Relaxed structures from a DFT study of Ag on B's site in BAs (F-43m)

They can include metastable forms and reference structures, such as a clean host or a free molecule. Learned potentials proposed many of the starting structures, and made any amorphous part.

A periodic cell (AgAs27B26, charge -2), relaxed in r2SCAN with forces of up to 0.10 eV/Å left:
54
Lattice="-7.1767 0 7.1767 0 7.1767 7.1767 -7.1767 7.1767 0" pbc="T T T"
As -3.588 3.59 3.58
As -5.985 5.988 3.571
As -8.365 8.368 3.571
B -9.571 4.781 4.792
B -4.787 4.792 4.788
B -7.176 7.178 4.79
B -9.564 9.564 4.787
As -5.98 3.58 5.98
As -8.375 5.98 5.981
As -3.573 5.982 5.979
As -10.778 8.374 5.98
As -5.976 8.376 5.98
As -8.372 10.775 5.98
B -7.173 4.785 7.183
B -9.572 7.18 7.183
B -4.779 7.175 7.182
B -11.932 9.603 7.207
B -7.178 9.571 7.182
B -9.597 11.927 7.207
As -8.364 3.572 8.365
As -10.784 5.989 8.367
As -5.976 5.98 8.377
As -8.375 8.376 8.378
As -3.567 8.366 8.367
As -10.765 10.765 8.353
As -5.987 10.783 8.366
As -13.038 8.497 8.5
As -8.495 13.03 8.504
B -9.562 4.792 9.562
B -11.942 7.198 9.598
B -7.176 7.178 9.579
B -14.333 9.591 9.596
B -9.571 9.571 9.583
B -4.789 9.563 9.562
B -7.193 11.942 9.596
B -11.958 11.961 9.583
B -9.587 14.334 9.601
As -8.372 5.982 10.776
As -10.764 8.353 10.767
As -5.981 8.373 10.777
As -13.177 10.769 10.767
As -8.351 10.764 10.766
As -10.764 13.179 10.768
B -9.593 7.209 11.94
B -7.202 9.598 11.944
B -14.326 11.935 11.944
B -11.936 14.323 11.941
B -11.957 9.575 11.968
As -8.519 8.528 13.012
As -13.014 13.008 13.015
As -10.764 10.767 13.177
Ag -7.182 7.178 14.309
B -9.584 9.589 14.334
B -11.946 11.944 14.335

A periodic cell (AgAs27B26), relaxed in r2SCAN:
54
Lattice="-7.1767 0 7.1767 0 7.1767 7.1767 -7.1767 7.1767 0" pbc="T T T"
B -0.015 2.417 2.427
B -7.159 4.762 2.426
B -9.582 7.191 2.423
B -4.769 7.164 2.423
As -3.588 3.59 3.59
As -5.977 5.98 3.613
As -8.374 8.376 3.613
B -4.777 4.78 4.805
B -7.176 7.178 4.801
B -9.574 9.576 4.804
As -5.998 3.584 5.979
As -8.379 5.977 5.983
As -3.579 6 5.981
As -10.773 8.357 5.98
As -5.973 8.378 5.982
As -8.353 10.771 5.979
B -4.807 2.375 7.158
B -7.18 4.786 7.183
B -2.367 4.805 7.158
B -9.572 7.173 7.184
B -4.78 7.182 7.183
B -7.172 9.569 7.182
As -8.376 3.584 8.364
As -10.776 5.978 8.364
As -5.981 5.984 8.369
As -8.371 8.371 8.369
As -3.576 8.376 8.364
As -10.764 10.766 8.385
As -5.976 10.77 8.365
As -13.062 8.482 8.572
As -8.468 13.05 8.572
B -9.568 4.788 9.567
B -4.79 4.792 9.568
B -7.176 7.178 9.569
B -9.562 9.564 9.568
B -4.783 9.566 9.568
As -8.37 5.984 10.763
As -10.761 8.368 10.766
As -5.983 8.372 10.764
As -13.164 10.768 10.766
As -8.365 10.765 10.765
As -10.768 13.163 10.767
B -9.596 7.192 11.92
B -4.757 7.164 11.921
B -7.192 9.601 11.919
B -14.337 11.932 11.919
B -11.955 9.575 11.963
B -9.573 11.957 11.963
As -8.535 8.551 13.003
As -12.995 12.983 13.005
As -10.764 10.766 13.177
Ag -7.177 7.18 14.275
B -9.592 9.598 14.336
B -11.938 11.934 14.336

A periodic cell (AgAs27B26, atomic moments summing to 1.4 μB), relaxed in r2SCAN:
54
Lattice="-7.1767 0 7.1767 0 7.1767 7.1767 -7.1767 7.1767 0" pbc="T T T"
B -2.428 2.433 0.01
B -4.747 4.746 0.01
B -2.407 0.009 2.409
B -4.79 2.387 2.405
B -0.006 2.412 2.408
B -7.169 4.766 2.408
B -4.768 7.17 2.409
As -3.588 3.59 3.59
As -5.984 5.985 3.584
As -8.368 8.371 3.584
B -7.191 2.424 4.769
B -9.567 4.786 4.79
B -4.786 4.789 4.788
B -11.935 7.166 4.769
B -7.176 7.178 4.786
B -9.566 9.566 4.788
B -4.785 9.57 4.79
As -5.987 3.595 5.979
As -8.371 5.984 5.979
As -3.59 5.988 5.98
As -10.762 8.367 5.979
As -5.98 8.372 5.979
As -8.365 10.761 5.979
B -4.762 2.418 7.165
B -7.176 4.791 7.183
B -2.413 4.76 7.165
B -9.566 7.177 7.183
B -4.786 7.179 7.183
B -7.176 9.565 7.183
As -8.372 3.595 8.37
As -10.762 5.98 8.37
As -5.982 5.986 8.375
As -8.37 8.37 8.375
As -3.59 8.376 8.37
As -10.764 10.766 8.371
As -5.98 10.761 8.37
As -13.024 8.513 8.517
As -8.505 13.019 8.518
B -9.562 4.792 9.582
B -4.787 4.788 9.573
B -7.176 7.178 9.58
B -9.565 9.567 9.573
As -8.364 5.987 10.781
As -10.765 8.368 10.764
As -5.988 8.368 10.78
As -13.165 10.763 10.762
As -8.364 10.769 10.762
As -10.763 13.164 10.764
B -9.594 7.19 11.946
B -14.338 11.932 11.946
As -8.564 8.575 13.023
As -12.965 12.958 13.023
As -10.764 10.766 13.167
Ag -7.176 7.178 14.261

A periodic cell (AgAs27B26, charge +2), relaxed in r2SCAN with forces of up to 0.10 eV/Å left:
54
Lattice="-7.1767 0 7.1767 0 7.1767 7.1767 -7.1767 7.1767 0" pbc="T T T"
B -2.444 2.444 0.038
B -4.73 4.731 0.038
B -2.4 0.028 2.382
B -4.791 2.385 2.419
B -0.021 2.404 2.384
B -7.153 4.772 2.384
B -2.384 4.792 2.418
B -4.775 7.15 2.381
As -3.588 3.589 3.595
As -5.985 5.987 3.587
As -8.366 8.367 3.588
B -7.182 2.421 4.769
B -9.563 4.788 4.785
B -4.788 4.788 4.778
B -11.939 7.183 4.773
B -7.176 7.176 4.777
B -2.413 7.169 4.773
B -9.563 9.566 4.778
B -4.788 9.564 4.785
B -7.17 11.93 4.768
As -5.995 3.61 5.973
As -8.368 5.986 5.975
As -3.606 5.993 5.976
As -10.745 8.36 5.975
As -5.983 8.367 5.975
As -8.357 10.744 5.975
B -4.768 2.411 7.118
B -2.408 4.766 7.12
B -7.18 4.796 7.178
B -9.559 7.172 7.178
B -4.793 7.18 7.178
B -7.171 9.557 7.178
As -8.375 3.614 8.373
As -10.74 5.976 8.374
As -5.988 5.99 8.37
As -8.364 8.363 8.37
As -3.612 8.378 8.374
As -5.976 10.739 8.373
As -10.764 10.765 8.392
As -13.006 8.528 8.521
As -8.528 12.998 8.519
B -4.793 4.791 9.557
B -7.176 7.176 9.576
B -9.558 9.561 9.557
As -8.356 5.99 10.781
As -10.763 8.386 10.764
As -5.996 8.362 10.781
As -13.148 10.757 10.758
As -8.38 10.772 10.758
As -10.765 13.143 10.764
As -8.603 8.614 13.039
As -12.923 12.91 13.035
As -10.764 10.764 13.158
Ag -7.173 7.174 14.21

A periodic cell (AgAs27B26, charge +2, atomic moments summing to 1.3 μB), relaxed in r2SCAN:
54
Lattice="-7.1767 0 7.1767 0 7.1767 7.1767 -7.1767 7.1767 0" pbc="T T T"
B -2.409 0.025 2.41
B -4.779 2.391 2.388
B -0.023 2.424 2.417
B -7.152 4.752 2.416
B -2.396 4.785 2.388
B -4.766 7.151 2.41
As -3.587 3.588 3.584
As -5.985 5.98 3.602
As -8.367 8.372 3.602
B -4.77 0.015 4.755
B -7.149 2.411 4.755
B -2.397 2.392 4.782
B -9.567 4.781 4.792
B -4.777 4.784 4.782
B -0.026 4.765 4.755
B -7.176 7.176 4.787
B -2.405 7.161 4.755
B -4.784 9.572 4.791
As -5.987 3.603 5.976
As -8.371 5.983 5.98
As -3.596 5.991 5.977
As -10.755 8.361 5.977
As -5.981 8.369 5.98
As -8.365 10.75 5.976
B -4.778 2.4 7.133
B -2.397 4.776 7.133
B -9.587 2.42 7.18
B -7.177 4.79 7.174
B -9.57 7.171 7.173
B -4.782 7.182 7.173
B -7.175 9.562 7.174
B -4.765 11.932 7.18
As -8.371 3.6 8.363
As -10.762 5.979 8.361
As -5.982 5.987 8.361
As -8.37 8.365 8.361
As -3.59 8.373 8.361
As -10.764 10.765 8.395
As -5.981 10.752 8.363
As -13.007 8.539 8.563
As -8.521 12.99 8.563
B -4.794 4.795 9.562
B -7.176 7.176 9.557
B -9.557 9.557 9.562
As -8.37 5.985 10.747
As -5.982 8.368 10.747
As -10.763 8.383 10.768
As -13.15 10.774 10.773
As -8.378 10.755 10.773
As -10.765 13.146 10.768
As -8.55 8.566 12.986
As -12.978 12.963 12.986
As -10.764 10.765 13.168
Ag -7.176 7.176 14.318

A periodic cell (AgAs27B26, charge -1, atomic moments summing to 0.7 μB), relaxed in r2SCAN:
54
Lattice="-7.1767 0 7.1767 0 7.1767 7.1767 -7.1767 7.1767 0" pbc="T T T"
B -4.783 2.394 2.388
B -7.172 4.772 2.423
B -9.58 7.182 2.423
B -4.763 7.185 2.424
As -3.583 3.596 3.585
As -5.976 5.989 3.591
As -8.366 8.38 3.59
B -9.566 4.789 4.789
B -4.779 4.791 4.797
B -7.172 7.184 4.793
B -9.565 9.576 4.796
As -5.985 3.588 5.978
As -8.37 5.987 5.981
As -3.571 5.996 5.978
As -10.772 8.372 5.979
As -5.973 8.381 5.981
As -8.359 10.78 5.978
B -9.583 2.424 7.159
B -4.775 2.409 7.182
B -7.172 4.791 7.182
B -9.569 7.183 7.182
B -4.774 7.185 7.182
B -7.17 9.578 7.182
B -9.567 11.96 7.183
As -8.366 3.584 8.365
As -10.775 5.989 8.366
As -5.975 5.989 8.371
As -8.368 8.379 8.371
As -3.567 8.379 8.365
As -10.759 10.772 8.367
As -5.977 10.784 8.365
As -13.047 8.494 8.536
As -8.47 13.054 8.534
B -9.56 4.797 9.565
B -4.781 4.794 9.574
B -7.172 7.184 9.574
B -14.348 9.597 9.6
B -9.561 9.574 9.574
As -8.366 5.99 10.771
As -10.76 8.366 10.763
As -5.978 8.379 10.771
As -13.166 10.772 10.762
As -8.353 10.773 10.762
As -10.759 13.178 10.763
B -9.592 7.208 11.929
B -7.193 9.608 11.929
B -14.326 11.937 11.93
B -11.927 14.338 11.928
B -11.953 9.579 11.966
As -8.53 8.552 13
As -12.99 12.993 13
As -10.76 10.773 13.175
Ag -7.168 7.186 14.267
B -11.935 11.944 14.336

A periodic cell (AgAs27B26, charge +1, atomic moments summing to 0.7 μB), relaxed in r2SCAN:
54
Lattice="-7.1767 0 7.1767 0 7.1767 7.1767 -7.1767 7.1767 0" pbc="T T T"
B -2.427 2.431 0.006
B -4.749 4.747 0.006
B -2.407 0.02 2.407
B -4.787 2.389 2.402
B -0.017 2.413 2.409
B -7.159 4.766 2.409
B -2.388 4.79 2.402
B -4.768 7.159 2.407
As -3.588 3.59 3.592
As -5.982 5.984 3.599
As -8.37 8.372 3.599
B -9.568 4.785 4.789
B -4.784 4.785 4.792
B -7.176 7.178 4.789
B -9.569 9.571 4.792
B -4.783 9.57 4.789
As -5.994 3.595 5.978
As -8.373 5.983 5.981
As -3.591 5.995 5.979
As -10.761 8.361 5.979
As -5.979 8.373 5.981
As -8.358 10.76 5.978
B -4.786 2.394 7.143
B -2.389 4.785 7.143
B -7.18 4.79 7.181
B -9.567 7.174 7.182
B -4.785 7.182 7.182
B -7.172 9.566 7.181
As -8.375 3.596 8.369
As -10.761 5.977 8.368
As -5.985 5.989 8.369
As -8.366 8.367 8.369
As -3.591 8.378 8.369
As -10.764 10.766 8.394
As -5.977 10.759 8.369
As -13.025 8.513 8.555
As -8.504 13.019 8.556
B -4.794 4.794 9.565
B -7.176 7.178 9.574
B -9.558 9.562 9.565
As -8.365 5.986 10.772
As -10.759 8.378 10.77
As -5.988 8.37 10.772
As -13.156 10.766 10.767
As -8.372 10.767 10.767
As -10.769 13.154 10.771
B -9.592 7.179 11.936
B -4.761 7.176 11.936
B -7.185 9.599 11.933
B -14.344 11.933 11.933
As -8.562 8.577 13.019
As -12.967 12.955 13.019
As -10.764 10.766 13.17
Ag -7.176 7.178 14.27

A periodic cell (AgAs64B63), relaxed in r2SCAN:
128
Lattice="-9.5689 0 9.5689 0 9.5689 9.5689 -9.5689 9.5689 0" pbc="T T T"
B -2.365 0.012 2.374
B -9.555 7.123 2.434
As -3.585 3.585 3.579
As -5.981 5.979 3.583
As -8.365 8.377 3.59
As -10.745 10.773 3.582
B -4.783 0.012 4.778
B -2.392 2.384 4.777
B -9.561 4.789 4.774
B -4.786 4.778 4.779
B -0.008 4.786 4.783
B -11.952 7.178 4.782
B -7.173 7.177 4.784
B -9.563 9.569 4.783
As -5.986 3.585 5.978
As -8.369 5.983 5.977
As -3.59 5.978 5.973
As -10.761 8.377 5.979
As -5.974 8.376 5.976
As -13.159 10.765 5.98
As -8.368 10.767 5.977
As -10.767 13.15 5.973
B -0.009 7.112 7.112
B -4.8 2.381 7.177
B -11.963 4.798 7.167
B -7.179 4.785 7.177
B -2.402 4.766 7.167
B -14.357 7.178 7.178
B -9.566 7.178 7.173
B -4.777 7.179 7.175
B -11.963 9.567 7.175
B -7.172 9.569 7.172
B -9.569 11.956 7.172
As -8.381 3.59 8.371
As -10.765 5.987 8.367
As -5.977 5.984 8.367
As -13.162 8.377 8.372
As -8.369 8.376 8.367
As -3.574 8.383 8.362
As -15.571 10.763 8.389
As -10.766 10.764 8.369
As -5.973 10.766 8.364
As -13.167 13.148 8.368
As -8.369 13.149 8.366
As -10.769 15.52 8.358
Ag -9.55 0.056 9.547
B -7.147 2.444 9.589
B -9.569 4.792 9.564
B -4.777 4.789 9.56
B -11.965 7.178 9.565
B -7.173 7.178 9.563
B -14.363 9.566 9.568
B -9.569 9.567 9.565
B -4.776 9.567 9.558
B -11.967 11.955 9.564
B -7.171 11.956 9.563
B -9.57 14.338 9.562
B -4.789 14.356 9.567
B -11.977 16.708 9.557
B -7.152 16.698 9.564
As -3.57 10.767 10.737
As -10.759 3.591 10.755
As -13.161 5.984 10.761
As -8.372 5.987 10.759
As -15.566 8.381 10.761
As -10.769 8.374 10.76
As -5.976 8.378 10.754
As -13.165 10.764 10.761
As -8.371 10.765 10.758
As -10.768 13.148 10.76
As -5.973 13.149 10.759
As -15.53 13.187 10.762
As -13.173 15.525 10.759
As -8.368 15.52 10.764
As -10.856 17.736 10.891
As -17.792 10.927 10.955
B -4.779 7.181 11.948
B -11.96 4.785 11.95
B -7.174 4.798 11.961
B -14.362 7.18 11.952
B -9.572 7.177 11.954
B -16.705 9.593 12.009
B -11.967 9.567 11.955
B -7.174 9.567 11.953
B -19.113 12.033 12.015
B -14.357 11.963 11.959
B -9.569 11.956 11.957
B -4.771 11.95 11.951
B -11.959 14.349 11.958
B -7.17 14.336 11.961
As -10.77 5.983 13.149
As -8.376 8.376 13.146
As -10.77 10.765 13.149
As -5.979 10.765 13.148
As -13.166 8.376 13.15
As -15.525 10.759 13.181
As -8.372 13.15 13.155
As -17.943 13.196 13.185
As -13.159 13.155 13.151
As -10.76 15.519 13.18
As -15.544 15.556 13.15
As -13.154 17.933 13.156
B -11.965 7.177 14.342
B -7.183 7.176 14.342
B -14.354 9.578 14.348
B -9.574 9.566 14.343
B -11.963 11.965 14.344
B -14.352 14.358 14.348
B -16.742 11.966 14.351
B -7.179 11.951 14.353
As -10.772 8.376 15.537
As -13.182 10.76 15.514
As -8.396 10.77 15.546
As -15.546 13.154 15.544
As -10.765 13.195 15.511
As -17.945 15.513 15.509
As -13.159 15.557 15.544
As -15.551 17.932 15.538
B -12.002 9.595 16.686
B -7.201 9.575 16.748
B -14.349 11.964 16.737
B -9.595 12.027 16.685
B -16.744 14.348 16.737
As -10.925 10.928 17.751
As -17.842 17.712 17.795
As -13.179 13.19 17.936
As -15.529 15.521 17.938
B -11.996 12.016 19.104

A periodic cell (AgAs64B63, charge -1, atomic moments summing to 0.7 μB), relaxed in r2SCAN:
128
Lattice="-9.5689 0 9.5689 0 9.5689 9.5689 -9.5689 9.5689 0" pbc="T T T"
As -3.586 3.587 3.581
As -5.982 5.981 3.583
As -8.372 8.38 3.579
As -10.752 10.767 3.577
B -4.782 0.004 4.779
B -4.785 4.781 4.781
B -0.002 4.784 4.785
B -11.957 7.175 4.781
B -7.179 7.179 4.78
B -9.567 9.568 4.78
B -11.958 11.953 4.777
As -5.984 3.586 5.98
As -8.372 5.984 5.978
As -3.587 5.981 5.978
As -10.763 8.376 5.976
As -5.979 8.376 5.976
As -13.156 10.766 5.979
As -8.371 10.765 5.976
As -10.766 13.152 5.976
B -11.963 4.791 7.17
B -7.182 4.781 7.179
B -9.569 7.177 7.174
B -4.782 7.179 7.176
B -11.962 9.565 7.174
B -7.175 9.569 7.173
B -14.36 11.952 7.178
B -9.568 11.956 7.173
B -11.962 14.345 7.173
B -7.175 14.348 7.172
As -8.38 3.582 8.374
As -10.765 5.983 8.369
As -5.982 5.983 8.369
As -13.16 8.374 8.37
As -8.371 8.375 8.367
As -3.58 8.381 8.367
As -15.563 10.763 8.382
As -10.766 10.764 8.368
As -5.977 10.766 8.367
As -13.159 13.152 8.369
As -8.371 13.154 8.367
As -10.764 15.539 8.367
Ag -9.558 0.053 9.548
B -9.569 4.786 9.565
B -4.778 4.787 9.562
B -11.961 7.177 9.564
B -7.177 7.178 9.566
B -14.358 9.566 9.567
B -9.569 9.567 9.566
B -4.781 9.568 9.563
B -16.704 12.01 9.593
B -11.962 11.955 9.566
B -7.175 11.957 9.564
B -9.568 14.344 9.565
B -4.788 14.354 9.567
B -11.993 16.703 9.57
B -7.137 16.695 9.557
As -3.577 10.767 10.748
As -10.76 3.583 10.755
As -13.156 5.984 10.762
As -8.373 5.984 10.76
As -15.559 8.379 10.76
As -10.767 8.374 10.762
As -5.978 8.376 10.759
As -13.161 10.765 10.762
As -8.371 10.766 10.761
As -15.525 13.188 10.756
As -10.766 13.153 10.761
As -5.979 13.153 10.762
As -13.177 15.527 10.754
As -8.371 15.54 10.761
As -17.779 10.926 10.939
As -10.882 17.766 10.886
B -11.956 4.782 11.952
B -7.174 4.791 11.959
B -14.356 7.18 11.954
B -9.568 7.177 11.957
B -4.784 7.175 11.953
B -16.702 9.592 12.004
B -11.962 9.569 11.957
B -7.176 9.566 11.957
B -19.11 12.015 12.007
B -14.353 11.963 11.959
B -9.57 11.956 11.958
B -4.779 11.953 11.953
B -11.96 14.35 11.957
B -7.176 14.344 11.958
B -9.572 16.701 11.994
B -11.968 19.13 11.967
As -10.766 5.983 13.152
As -13.158 8.375 13.153
As -8.373 8.374 13.154
As -15.524 10.759 13.179
As -10.768 10.766 13.156
As -5.981 10.766 13.152
As -17.946 13.189 13.18
As -13.158 13.158 13.152
As -8.373 13.153 13.155
As -10.758 15.527 13.174
As -15.548 15.552 13.152
As -13.166 17.941 13.162
B -7.178 7.173 14.346
B -14.353 9.576 14.349
B -11.964 11.964 14.348
B -14.353 14.354 14.35
B -9.568 14.356 14.344
B -11.958 7.179 14.351
B -9.57 9.567 14.35
B -16.743 11.962 14.351
B -7.181 11.953 14.355
As -13.183 10.76 15.518
As -15.549 13.156 15.546
As -10.761 13.189 15.519
As -17.948 15.522 15.519
As -13.157 15.554 15.545
As -15.537 17.94 15.532
As -10.765 8.379 15.551
As -8.386 10.765 15.555
B -12.006 9.593 16.695
B -14.353 11.963 16.739
B -9.598 12.01 16.696
B -19.13 16.692 16.697
B -14.352 16.742 16.745
B -16.735 19.124 16.727
As -10.938 10.926 17.767
As -17.816 17.748 17.806
As -13.182 13.189 17.942
As -15.525 15.523 17.945
B -12.006 12.011 19.104

A periodic cell (AgAs64B63, charge +1, atomic moments summing to 0.7 μB), relaxed in r2SCAN:
128
Lattice="-9.5689 0 9.5689 0 9.5689 9.5689 -9.5689 9.5689 0" pbc="T T T"
B -4.79 4.789 0.008
B -7.142 7.145 0.01
B -2.397 0.022 2.399
B -7.173 4.776 2.396
B -9.557 7.145 2.429
B -4.779 7.171 2.395
B -7.113 9.571 2.457
As -3.586 3.584 3.586
As -5.978 5.977 3.59
As -8.365 8.374 3.602
As -10.752 10.765 3.595
B -4.784 0.021 4.784
B -9.561 4.79 4.778
B -4.783 4.779 4.786
B -0.011 4.787 4.788
B -11.955 7.18 4.789
B -7.173 7.171 4.791
B -2.392 7.174 4.783
B -9.564 9.566 4.791
B -4.786 9.566 4.783
B -11.959 11.958 4.784
B -7.174 11.961 4.789
As -5.984 3.584 5.983
As -8.372 5.979 5.985
As -3.588 5.979 5.98
As -10.761 8.374 5.986
As -5.979 8.372 5.982
As -13.154 10.766 5.985
As -8.37 10.765 5.984
As -10.766 13.153 5.982
B -0.009 7.15 7.146
B -7.171 0.02 7.169
B -11.964 4.793 7.173
B -7.181 4.777 7.182
B -14.35 7.18 7.182
B -9.567 7.174 7.179
B -4.785 7.174 7.178
B -11.959 9.568 7.179
B -7.176 9.566 7.177
B -14.356 11.958 7.179
B -9.569 11.959 7.177
B -4.789 11.962 7.172
B -11.963 14.348 7.176
B -7.178 14.354 7.178
As -8.385 3.579 8.376
As -10.765 5.981 8.373
As -5.984 5.98 8.371
As -13.152 8.374 8.377
As -8.373 8.373 8.372
As -3.594 8.381 8.365
As -15.546 10.763 8.386
As -10.764 10.765 8.374
As -5.983 10.766 8.37
As -13.157 13.153 8.373
As -8.372 13.152 8.372
As -10.763 15.535 8.373
Ag -9.572 0.076 9.557
B -9.57 4.785 9.568
B -4.78 4.788 9.558
B -11.959 7.175 9.57
B -7.178 7.175 9.567
B -2.415 7.156 9.559
B -14.349 9.566 9.574
B -9.569 9.567 9.569
B -4.788 9.568 9.565
B -16.712 11.995 9.579
B -11.961 11.959 9.569
B -7.176 11.959 9.569
B -9.567 14.348 9.57
As -3.59 10.768 10.748
As -10.76 3.58 10.754
As -13.153 5.979 10.766
As -8.376 5.982 10.762
As -15.539 8.374 10.772
As -10.765 8.373 10.764
As -5.986 8.376 10.759
As -13.154 10.765 10.767
As -8.374 10.765 10.762
As -15.527 13.18 10.772
As -10.765 13.152 10.765
As -5.98 13.152 10.765
As -13.179 15.527 10.77
As -8.37 15.533 10.767
As -10.896 17.759 10.919
As -17.745 10.899 10.971
B -11.956 4.777 11.957
B -7.177 4.793 11.961
B -9.571 7.175 11.959
B -4.789 7.182 11.954
B -11.961 9.566 11.961
B -7.179 9.569 11.959
B -19.126 11.999 12.001
B -14.35 11.96 11.964
B -9.568 11.959 11.961
B -4.782 11.957 11.959
B -11.958 14.354 11.96
As -10.767 5.98 13.153
As -13.156 8.372 13.157
As -8.378 8.375 13.151
As -15.514 10.761 13.194
As -10.768 10.766 13.154
As -5.985 10.766 13.153
As -17.936 13.183 13.184
As -13.157 13.157 13.156
As -8.373 13.154 13.157
As -10.766 15.525 13.182
As -15.55 15.551 13.156
As -13.171 17.928 13.171
B -7.183 7.18 14.348
B -9.573 9.568 14.348
B -11.965 11.963 14.347
B -7.179 11.957 14.356
B -14.354 14.359 14.352
As -10.772 8.38 15.542
As -13.195 10.762 15.51
As -8.39 10.768 15.546
As -15.55 13.157 15.55
As -10.77 13.188 15.517
As -17.939 15.525 15.525
As -13.157 15.552 15.55
As -15.537 17.928 15.535
B -12.025 9.584 16.679
B -9.592 12.009 16.696
As -10.965 10.916 17.739
As -17.792 17.753 17.803
As -13.186 13.186 17.936
As -15.525 15.524 17.94
B -12.007 12.007 19.116

A periodic cell (AgAs64B63, charge -2), relaxed in r2SCAN:
128
Lattice="-9.5689 0 9.5689 0 9.5689 9.5689 -9.5689 9.5689 0" pbc="T T T"
As -3.585 3.584 3.583
As -5.981 5.981 3.585
As -8.377 8.376 3.571
As -10.759 10.759 3.572
B -4.783 4.782 4.783
B -7.183 7.182 4.779
B -9.568 9.568 4.777
B -11.952 11.953 4.779
As -5.982 3.584 5.982
As -8.372 5.976 5.975
As -3.585 5.982 5.981
As -10.764 8.374 5.977
As -5.979 8.37 5.976
As -13.162 10.764 5.971
As -8.374 10.764 5.976
As -10.765 13.161 5.973
B -7.184 4.78 7.182
B -9.569 7.175 7.173
B -4.78 7.184 7.182
B -11.964 9.57 7.172
B -7.176 9.568 7.173
B -14.356 11.952 7.182
B -9.57 11.963 7.173
B -11.953 14.356 7.182
As -8.377 3.572 8.375
As -10.763 5.979 8.372
As -5.977 5.976 8.369
As -13.159 8.374 8.373
As -8.372 8.371 8.37
As -3.572 8.377 8.375
As -15.564 10.76 8.376
As -10.766 10.765 8.37
As -5.98 10.764 8.372
As -13.162 13.162 8.369
As -8.375 13.159 8.372
As -10.761 15.565 8.375
Ag -9.57 0.006 9.565
B -9.567 4.781 9.566
B -11.963 7.175 9.567
B -7.174 7.175 9.566
B -14.358 9.569 9.568
B -9.569 9.569 9.568
B -4.78 9.568 9.565
B -16.703 12.002 9.598
B -11.964 11.963 9.566
B -7.176 11.964 9.568
B -14.352 14.356 9.574
B -9.57 14.359 9.567
B -12.001 16.705 9.597
As -10.758 3.573 10.756
As -13.16 5.975 10.763
As -8.373 5.98 10.762
As -15.564 8.377 10.759
As -10.766 8.371 10.765
As -5.979 8.374 10.762
As -13.158 10.763 10.762
As -8.371 10.765 10.765
As -3.574 10.758 10.756
As -15.524 13.182 10.753
As -10.763 13.157 10.762
As -5.975 13.161 10.763
As -13.179 15.527 10.755
As -8.377 15.563 10.759
As -17.788 10.917 10.916
As -10.912 17.793 10.909
B -11.953 4.779 11.951
B -7.175 4.785 11.961
B -14.357 7.182 11.952
B -9.568 7.175 11.962
B -4.785 7.176 11.96
B -16.704 9.598 12.001
B -11.963 9.567 11.962
B -7.174 9.569 11.962
B -19.107 12.001 12
B -14.353 11.963 11.96
B -9.568 11.963 11.962
B -4.78 11.953 11.951
B -11.963 14.352 11.961
B -7.183 14.356 11.952
B -9.599 16.705 11.999
B -11.999 19.108 11.997
As -10.765 5.976 13.158
As -13.161 8.37 13.159
As -8.374 8.375 13.158
As -15.525 10.757 13.179
As -10.764 10.763 13.156
As -5.974 10.764 13.16
As -17.951 13.181 13.179
As -13.156 13.156 13.153
As -8.371 13.162 13.159
As -10.757 15.527 13.177
As -15.55 15.551 13.153
As -13.178 17.951 13.175
B -7.174 7.175 14.35
B -11.963 11.963 14.349
B -9.577 14.355 14.349
B -11.953 7.183 14.355
B -14.355 9.574 14.351
B -9.57 9.569 14.357
B -16.744 11.963 14.352
B -7.183 11.953 14.354
B -19.128 14.356 14.353
B -14.353 14.355 14.353
B -11.963 16.745 14.351
B -14.354 19.126 14.351
As -13.183 10.757 15.521
As -15.551 13.155 15.549
As -10.756 13.181 15.522
As -17.949 15.528 15.526
As -15.529 17.951 15.527
As -10.761 8.377 15.564
As -8.377 10.76 15.562
As -13.154 15.552 15.551
B -12.004 9.6 16.7
B -14.354 11.963 16.742
B -9.599 12.002 16.7
B -16.744 14.352 16.742
B -11.963 14.354 16.742
B -19.108 16.706 16.704
B -14.352 16.745 16.742
B -16.707 19.108 16.705
As -10.92 10.919 17.784
As -17.795 17.794 17.793
As -13.181 13.181 17.95
As -15.529 15.529 17.948
B -12.002 12.002 19.106
B -14.356 14.356 19.126
B -16.707 16.706 19.107
